Computed values

According to SevenNet-l3i5+D3(BJ) (machine-learned potential), LuScNi2Sb2 (R3m) has a Voigt–Reuss–Hill shear modulus of 41.28 GPa, a modulus of elasticity (Hill average) of 111.2 GPa, an elastic stiffness coefficient c11 of 174.4 GPa, an elastic stiffness coefficient c12 of 91.59 GPa, an elastic stiffness coefficient c13 of 97.99 GPa and an elastic stiffness coefficient c33 of 167.3 GPa.
At the rev-vdW-DF2 level, a 2D form of orthorhombic tin oxide SnO (Pmn2_1) (number of layers: 1) shows an ionization energy of 5.59 eV. Experiment gives SnO (P4/nmm) an ionisation energy of 4.65 eV (film, p-type, measured in air, photoelectron spectroscopy in air).
At the LDA level, Ni shows an electronic density of states near the Fermi level (within about 0.4 eV) of 1.507 states/eV per atom, a near-E_F spin polarization of -62.98 % and a largest local magnetic moment (spin contribution) of 0.636 Bohr magnetons. In experiments on it, the ordered moment is 0.6 μB (for Ni, reduced to saturation at 0 K).
According to LDA, hexagonal WN(11-20) surface (P-6m2) (10.0 Å thin film) has a specific surface energy of 2.30 J m-2.
At the PBEsol level, tetragonal Zn2GeO4(110) surface (I-42d) (12.6 Å thin film) shows an electron affinity (EA) of 5.51 eV.
At the PBE+D3(BJ) level, a sheet of InTe (P-6m2) (1 layer) shows a hole effective mass m_h* harmonically averaged over directions of 3.470 m_e.
According to LDA, I substituting for Te in CrSiTe3 (R-3) (1 in 18) (remark: doubtful: the moment doesn't fit the electron count, so bands are partly filled on this k-mesh) has a net spin magnetisation per cell of 17.93 Bohr magnetons and a largest local magnetic moment (spin contribution) of 3.494 Bohr magnetons.
At the HSE06+D3(BJ) level, trigonal ordered AlSe0.75S0.25 (P3m1) shows a calculated largest spacing between adjacent energy levels near the Fermi level of 1.794 eV and a calculated gap between the highest occupied and lowest unoccupied levels of 1.794 eV.